Simulation summary

formula & symmetry & case & expt. & method & remark & result \\
\hline
monoclinic In$_{2}$AlGaO$_{6}$ & Cm, no. 8 & - & - & DFT-r2SCAN & - & calculated band gap 2.36 eV \\
tetradymite-type Sb2SeTe2 & R-3m & sheet, 3 layers & - & PBE+D3(BJ) & - & ionization energy 4.62 eV \\
IrO2 & - & (100) film, about 11 Å thick, with Se for the outermost O & - & RPBE & - & density of states within about 0.2 eV of the Fermi level 0.677 states/eV per atom \\
monoclinic HfSSe & P2/m, no. 10 & sheet, 1-layer slab & - & DFT (LDA) & - & hole mass (harmonic mean over directions) 0.173 m_e \\
In2GaSe4 & P3m1 & sheet, 2 layers & - & PBE+D3(BJ) & doubtful & work function 4.14 eV \\
trigonal HfGeTi$_{2}$O$_{8}$ & P3, no. 143 & - & - & PBEsol0 & doubtful: it includes the strain energy of another functional's geometry & energy of mixing from GeTiO4 and HfTiO4 in the P321 structure -24.16 meV/atom \\
trigonal Sn$_{2}$Pt$_{2}$SbS$_{7}$ & P3m1, no. 156 & dopants far apart & - & DFT-PBE & doubtful: it includes the strain energy of another functional's geometry & interaction energy of the pair (negative for attraction) 0.564 eV \\
paratellurite (TeO$_{2}$) & - & - & formation enthalpy = -322.7 kJ/mol & DFT-PBEsol & - & energy of formation -1.12 eV/atom \\
monoclinic HfVTe$_{4}$ & P2/m, no. 10 & sheet, layer count 2 & - & vdW-DF-cx & - & density of states within about 0.2 eV of the Fermi level 0.520 states/eV per atom; spin polarisation near the Fermi level 59.91 %; largest spin moment on one atom 1.617 μB \\
orthorhombic ordered GaSb$_{0.5}$As$_{0.5}$ & Pmm2, no. 25 & neutral gallium interstitial, 24-atom simulation cell & - & DFT (LDA) & - & calculated gap between filled and empty levels 0.000 eV \\
Cs2SiF6 & Fm-3m & (110) surface, 12.5 Å film & - & DFT-PBEsol & - & ionization energy 7.82 eV \\
hexagonal BN & P$\bar{6}$m2, no. 187 & - & a = 2.504, c = 6.674 Å (α-BN, graphite type); BN (cubic, F-43m): density = 3.49 g/cm³ (polycrystal, compact pressed at 2440 C, no residual graphitic BN, water immersion) & rev-vdW-DF2 & - & lattice constant a 2.512 Å; lattice constant c 6.518 Å; density 2.313 g/cm³; mean distance to the nearest neighbour 1.450 Å; mean spacing of the layers 3.259 Å \\
tetragonal CaCoNiP$_{2}$ & I$\bar{4}$m2, no. 119 & - & - & PW91 & - & calculated band gap 0.00 eV \\
Al2AsSb & P3m1 & (11-20) surface, 6.3 Å film & - & HSE06@PBE & - & calculated smallest direct gap 1.468 eV \\
monoclinic In$_{4}$AlP$_{2}$As$_{3}$ & Cm, no. 8 & - & - & DFT-r2SCAN & - & mean electron mass 0.06 m_e \\
hexagonal ordered Mg$_{0.25}$Zn$_{0.75}$Te & P6$_{3}$mc, no. 186 & - & Mg0.25Zn0.75Te (alloy, F-43m): band gap = 2.4 eV (UV-vis-NIR transmittance) & PBE+D3(BJ) & - & calculated band gap 1.25 eV \\
tetragonal PbSnO$_{2}$ & I$\bar{4}$m2, no. 119 & - & - & rVV10 & - & calculated smallest direct gap 0.573 eV \\
monoclinic BaPbSn$_{2}$F$_{8}$ & C2/m, no. 12 & - & - & DFT (LDA) & - & hole mass (harmonic mean over directions) 2.584 m_e \\
rock-salt ZrN & Fm-3m & (110) surface, 4.8 Å film & - & DFT-PBE & doubtful: it includes the strain energy of another functional's geometry & surface energy 2.72 J/m2 \\
eta-AuSn$_{4}$ & Ccce, no. 68 & - & AuSn4 (Aea2): formation enthalpy = -39.5 kJ/mol (by solution calorimetry) & optB88-vdW & doubtful: it includes the strain energy of another functional's geometry & energy of formation -0.05 eV/atom \\
orthorhombic ordered GaSe$_{0.5}$S$_{0.5}$(100) & Pmn2$_{1}$, no. 31 & thickness t = 9.3 Å & - & PBE0@PBE & - & electron affinity 3.48 eV \\
rhombohedral TaW$_{2}$N$_{3}$ & R32, no. 155 & tantalum-site bismuth, 1-in-4 doping, with +2% equibiaxial strain parallel to (0001) & - & PET-OMAD-S (machine-learned potential) & - & substitution energy 6.31 eV \\
monoclinic InSe & - & - & InSe (phase not stated): formation enthalpy = -28 kcal/mol (298 K) & DFT (LDA) & doubtful: it includes the strain energy of another functional's geometry & energy of formation -0.51 eV/atom \\
2H-SiC & P63mc & (10-10) surface, 13.3 Å film, hydrogen-capped & - & DFT (LDA) & - & electron affinity 2.57 eV \\
monoclinic Ni$_{3}$Cd$_{2}$Sn$_{2}$(110) & C2/m, no. 12 & thickness t = 7.7 Å & - & DFT (LDA) & doubtful: it includes the strain energy of another functional's geometry & surface energy 1.59 J/m2 \\
chalcopyrite CuInTe$_{2}$(110) & - & thickness t = 6.5 Å & - & DFT-PBEsol & - & ionization energy 4.84 eV \\
CuGaTe2 & R-3m & (11-20) surface, 8.1 Å film & - & DFT-PBE & - & density of states within about 0.2 eV of the Fermi level 0.453 states/eV per atom \\
rhombohedral InSbSTe$_{2}$ & R3m, no. 160 & tellurium-site phosphorus (next to 3 Sb), 1 in every 14 substituted & - & DFT (LDA) & doubtful: it includes the strain energy of another functional's geometry & substitution energy 0.73 eV \\
hexagonal Li$_{3}$Sb(11$\bar{2}$0) & P6$_{3}$/mmc, no. 194 & thickness t = 9.1 Å & - & DFT (LDA) & - & mean distance to the nearest neighbour 2.617 Å; distance between the film's outermost nuclei 7.027 Å; shortest distance between two atoms 2.555 Å \\
Sn$_{2}$ZrPtS$_{4}$Se$_{4}$ & - & neutral tin-on-selenium antisite defect (next to 1 Pt and 2 Sn) in a sheet, 36-atom simulation cell & - & r²SCAN+rVV10 & doubtful & ionization energy 5.98 eV \\
ZrTiSi4 & P2/c & (001) surface, 6.4 Å film & - & DFT-PBEsol & - & surface energy 2.21 J/m2 \\
LiNbO3-type ZnGeO$_{3}$(11$\bar{2}$0) & - & thickness t = 5.1 Å & - & rigid-ion Morse (force field) & - & surface energy 1.73 J/m2 \\